{"formula": "MoSTe", "sg": "Cm, #8", "case": "uniaxially strained by +1.5% along [010]", "xc": "HSE06+D3(BJ)", "theoretical minimum direct energy gap [eV]": 1.633, "total energy per atom referenced to zero strain [meV atom⁻¹]": 2.521, "stress along the uniaxial loading direction (positive for tension) [GPa]": 2.660}
{"formula": "LuAl2Ga2N5", "sg": "R3m, #160", "xc": "r2SCAN", "theoretical minimum direct energy gap [eV]": 2.708}
{"formula": "CaSnN2", "sg": "I-42d, #122", "xc": "LAK", "theoretical minimum direct energy gap [eV]": 1.967, "measured": "CaSnN2 (R-3m): band gap 2.3 eV (UV-vis diffuse reflectance)"}
{"formula": "ordered In0.25Ga0.75P0.75As0.25", "sg": "R3m, #160", "case": "at the lattice parameters of InGa3P3Sb", "xc": "HISS", "theoretical minimum direct energy gap [eV]": 1.713}
{"formula": "SrPbF6", "sg": "Fm-3m", "xc": "r2SCAN", "theoretical minimum direct energy gap [eV]": 4.658}
{"formula": "BaCO3", "sg": "R32", "case": "on the lattice of SrCO3", "xc": "r2SCAN", "theoretical minimum direct energy gap [eV]": 5.315}
{"formula": "CdBeSSe", "sg": "Pmn21, #31", "case": "(001) biaxial strain, ε = +1.6%", "xc": "HSE06", "theoretical minimum direct energy gap [eV]": 2.944}
{"formula": "BaLaAgS3", "sg": "Cmcm, #63", "case": "uniaxially strained by -3% along [001]", "xc": "vdW-DF-C09", "theoretical minimum direct energy gap [eV]": 1.983}
{"formula": "ordered PbZn2S2.5Se0.5", "sg": "R3m, #160", "xc": "SCAN0", "theoretical minimum direct energy gap [eV]": 2.328}
{"formula": "RbScIn2Cl6", "sg": "R3, #146", "xc": "HSE06", "theoretical minimum direct energy gap [eV]": 4.324, "elastic modulus C11 [GPa]": 20.10, "elastic modulus C12 [GPa]": 17.71, "elastic modulus C13 [GPa]": 9.56, "elastic modulus C33 [GPa]": 11.23, "elastic modulus C44 [GPa]": 5.10}
{"formula": "ordered Mg0.25Zn0.75S0.5Se0.5", "sg": "R3m, #160", "case": "+1% strain along [0001], no Poisson relaxation", "xc": "HSE06", "theoretical minimum direct energy gap [eV]": 2.578}
{"formula": "ordered Hg0.4Zn0.6S", "sg": "R3m, #160", "xc": "LDA", "theoretical minimum direct energy gap [eV]": 0.348}
{"formula": "Na2CaHfTe4", "sg": "P2/m, #10", "case": "2 GPa", "xc": "HSE06", "theoretical minimum direct energy gap [eV]": 0.772}
{"formula": "SrGaPO", "sg": "P3m1, #156", "xc": "PBEsol+D3(BJ)", "theoretical minimum direct energy gap [eV]": 2.173}
{"formula": "Ga2AlNP2", "sg": "I-4m2, #119", "case": "+3% strain along [001], no Poisson relaxation", "xc": "HSE06", "theoretical minimum direct energy gap [eV]": 1.303}
{"formula": "CaAgPO4", "sg": "I-4, #82", "xc": "r2SCAN", "theoretical minimum direct energy gap [eV]": 3.209}